Experiment gives TiO2 (P42/mnm) a volume of 10.41 Å³/atom (diffraction). Within MACE-MPA-0 (machine-learned potential), rutile TiO$_2$ in P4$_2$/mnm is found to have a mean atomic volume of 10.7 Å3/atom. CaZrO$_3$ in P3m1 (ε$_{biax}$ = +2% in the (0001) plane, all other strains zero) was studied in HSE06@PBE, where its calculated electronic band gap equals 5.47 eV. GaVS$_4$ in Cmmm was studied in DFT (LDA), where its mean atomic volume equals 18.1 Å3/atom. Within DFT (LDA), L10-ordered FePt (biaxial ε$_∥$ = +0.5%, (001) plane) (remark: without LO-TO splitting) is found to have a highest phonon wavenumber at q = 0 (without LO–TO splitting) of 239 cm-1. ordered SnZr$_{0.5}$Ti$_{0.5}$O$_3$ in P4/mmm was studied in SevenNet-l3i5 (machine-learned potential), where its G$_{VRH}$ equals 72.44 GPa, its Hill Young's modulus E$_H$ equals 189.2 GPa, its elastic constant C$_{11}$ equals 260.3 GPa, its elastic constant C$_{12}$ equals 137.6 GPa, its elastic constant C$_{13}$ equals 95.73 GPa and its elastic constant C$_{33}$ equals 282.3 GPa. Within PET-OMAD-S (machine-learned potential), Ta3VC4 in P21/m (+2% biaxial strain in the (001) plane) is found to have a mean atomic volume of 10.7 Å3/atom. Within LAK, Au$_3$SbBi$_2$ in P3m1 is found to have a density of electronic states g(E) within roughly 0.2 eV on either side of the Fermi level of 0.548 states/eV per atom. Within GFN1-xTB (tight binding), ordered Sn$_{0.0625}$Si$_{0.4375}$Ge$_{0.5}$ in Cm (biaxial ε$_∥$ = +2.4%, (100) plane) (remark: doubtful) is found to have a m$_e$* of 0.36 m_e.